CaNiGe (P4/nmm, no. 129), (100) surface, 10.3 Å thick film; HSE06; work function 3.25 eV
Hf$_{2}$Zr$_{2}$TaSe$_{10}$ (P-3m1, no. 164), neutral Hf$_{i}$ center, 45-site supercell; rev-vdW-DF2; density of states within about 0.4 eV of the Fermi level 0.349 states/eV per atom
Cs$_{3}$AgF$_{4}$ (Immm, no. 71); r²SCAN; lattice constant a 4.048 Å; lattice constant b 6.904 Å; lattice constant c 13.88 Å
silver selenide (Pnma, no. 62), (001) surface, 13.8 Å thick film; PBEsol; electron affinity 5.17 eV
HfV$_{6}$P$_{4}$ (P-6m2, no. 187), neutral Vac$_{P}$ center (9-fold site), 33-site supercell; r²SCAN; density of states within about 0.4 eV of the Fermi level 0.735 states/eV per atom
MnCoPt6Pd2Ni2 (Pm); r²SCAN; formation energy -0.21 eV/atom
HfSe (I41md), (100) surface, 10.6 Å film; r2SCAN+rVV10; ionization potential 4.22 eV
Pt$_{5}$Cu$_{4}$ (I4/mmm, no. 139), (100) surface, 4.0 Å thick film; r2SCAN+SOC; density of states within about 0.2 eV of the Fermi level 0.993 states/eV per atom
Hf2ZrIrN (Cmcm); PBEsol (remark: without LO-TO splitting); highest zone-center phonon 510 cm-1
SrIr$_{4}$In$_{6}$ (I-42m, no. 121), (001) surface, 10.0 Å thick film; PBEsol; density of states within about 0.2 eV of the Fermi level 0.819 states/eV per atom
Zr$_{3}$TiN$_{4}$ (C2/m, no. 12), O$_{N}$ center (next to 2 Ti and 4 Zr), with 6.25% oxygen; HSE06; density of states within about 0.4 eV of the Fermi level 0.300 states/eV per atom
Rb$_{3}$KNa$_{2}$Bi$_{2}$ (P3m1, no. 156), Sn$_{Bi}$ center (site 1 of 2), on 1 of 8 sublattice sites; r2SCAN+rVV10 (remark: doubtful: the moment doesn't fit the electron count, so bands are partly filled on this k-mesh); net spin moment of the cell 1.125 μB; largest spin moment on one atom 0.416 μB
TiV$_{2}$Pt$_{9}$ (P4/mmm, no. 123); PBEsol; density of states within about 0.4 eV of the Fermi level 0.890 states/eV per atom; spin polarisation near the Fermi level 59.67 %; largest spin moment on one atom 1.468 μB
TiMo$_{2}$ (I4/mmm, no. 139), (110) surface, 8.8 Å thick film; PBEsol; work function 4.57 eV
La$_{2}$AgSi$_{3}$ (P-6m2, no. 187); HSE06 (remark: doubtful: it includes the strain energy of another functional's geometry); formation energy -0.65 eV/atom
Pt$_{2}$In$_{3}$ (P-3m1, no. 164), Ni$_{In}$ center (11-fold site), on 1 of 18 sublattice sites; PET-OMat-S (machine-learned potential); substitution energy 1.07 eV
Ta$_{4}$AuC$_{2}$As (P-6m2, no. 187), Si$_{As}$ center, on 1 of 4 sublattice sites; MS0 (remark: doubtful: it includes the strain energy of another functional's geometry); substitution energy 0.60 eV
Ta$_{4}$NbCN$_{4}$ (P3m1, no. 156), neutral Ta$_{Nb}$ center, 40-atom host supercell, chemical potentials taken from the elemental phases; r²SCAN; formation energy -0.03 eV
Ga$_{6}$SbAs$_{5}$ (P31m, no. 157); PBEsol; bulk modulus 67 GPa
hafnium germanate (P-42$_{1}$m, no. 113), (100) surface, 4.6 Å thick film; r²SCAN; ionization potential 8.05 eV
Mn$_{4}$RhCo$_{3}$ (I4/mmm, no. 139); PBEsol; magnetic moment 2.00 μB/atom
VCu$_{5}$Al$_{2}$ (Pmmm, no. 47), neutral Vac$_{V}$ center, 32-atom host supercell, chemical potentials taken from the elemental phases; r2SCAN+rVV10 (remark: doubtful: it includes the strain energy of another functional's geometry); formation energy 1.03 eV
Au$_{2}$Sn$_{2}$Sb (Cmc2$_{1}$, no. 36), (010) surface, 12.6 Å thick film; PBEsol; surface energy 0.54 J/m2
tetragonal SrTiO3 (I4/mcm), As substituting for Ti, 1 in 8; LDA; theoretical widest gap near the Fermi level 1.981 eV; theoretical gap between filled and empty levels 0.000 eV [lab value: SrTiO3 (perovskite, I4/mcm): band gap 3.25 eV (single crystal, 8 K, time-gated photoluminescence)]